Computed values

We ran r²SCAN on W2CoPt4Cu (P4/mmm) and found that its atomic volume is 14.5 Å³/atom.

We ran HSE06 on CsNaMnCl4Br2 (I-4m2) and found that its atomic volume is 29.8 Å³/atom.

In experiments on AlPO4 (P3221), the volume is 12.88 Å³/atom (298 K, diffraction). We ran SevenNet-0 (machine-learned potential) on β-quartz-type aluminum phosphate and found that its atomic volume is 14.6 Å³/atom.

When Ag6HgGa (P4/mmm) is calculated with r²SCAN, the K_0 is 95 GPa.

We ran r²SCAN+D3(BJ) on PdO2F5 (#1) and found that its formation energy is -0.80 eV per atom.

When Fe9Al2Si (#164) is calculated with MACE-MPA-0 (machine-learned potential), the K_0 is 173 GPa.

When La6LuGaO (#216) is calculated with HSE06, the density of electronic states g(E) within roughly 0.2 eV on either side of the Fermi level is 0.682 states/eV per atom.

We ran PBEsol on Ba2PdHg3Ga4 (P-4m2) and found that its lowest q = 0 optical phonon frequency ν_opt (minus sign if imaginary) is -26.65 cm-1.

When Sr4Ir4Ga2SiGe (I4mm) (-1.2% uniaxial strain along [100]) is calculated with r²SCAN, the atomic volume is 23.3 Å³/atom.

We ran PBEsol+D3(BJ) on Li2Ga2Se3Te (#5) and found that its transverse elastic wave velocity in the polycrystal is 1.829 km s⁻¹ and its Debye temperature derived from elastic moduli is 212.9 K.

We ran r²SCAN+D3(BJ) on Au2AlGaSe4 (#23) and found that its hole effective mass (harmonic mean over directions) is 0.288 m_0.

When NiPt3S4 (Fmmm) is calculated with SevenNet-l3i5 (machine-learned potential), the formation energy is -0.40 eV per atom.

When TaNbBiO7F (#38) is calculated with rMS-RPBEl, the density of electronic states g(E) within roughly 0.4 eV on either side of the Fermi level is 0.150 states/eV per atom.

We ran optB88-vdW on OsTe2Br12 (C2/m) and found that its density of electronic states g(E) within roughly 0.4 eV on either side of the Fermi level is 0.337 states/eV per atom, its spin polarisation in the vicinity of the Fermi level is -57.21 % and its largest local magnetic moment (spin contribution) is 1.139 Bohr magnetons.

We ran MACE-MPA-0 (machine-learned potential) on D019 Ni3Sn (-1% uniaxial deformation along [0001]) and found that its strain-induced change in total energy is 0.865 meV atom⁻¹ and its uniaxial stress (+ tensile, − compressive) is -2.149 GPa.

When BaCo2Ge (#194) (at p = 3 GPa) is calculated with TM (remark: doubtful), the net magnetic moment μ is 0.67 μB/atom.